Formula  Symmetry  Theory  Calculated band gap [eV]  experiment
Li2BeF4  Pnma  HSE  11.05  -
CsAgBr2  Cmcm  HSE  3.31  -
La2O(CN2)2  #15  DD-r2SCANH with spin-orbit coupling  5.39  -
calcite-type AlBO3  R-3c  DD-r2SCANH  10.13  -
CaPbTi2O6  Pmc21  r²SCAN  2.48  -
BaCd2P2  P-3m1  HSE  1.49  band gap = 1.46 eV (powder, photoluminescence)
LiMgPd  #129  r²SCAN  0.00  -
BaPb2BrF5  P4/nmm  HSE  4.33  -
SnAs2S  Pmn21  HSE  0.85  -
NaSn2Br5  #15  r2SCAN+rVV10  2.69  -
Cs2TlBi  #225  r2SCAN+rVV10  0.31  -
PbV2Cl6  R3  HSE  3.21  -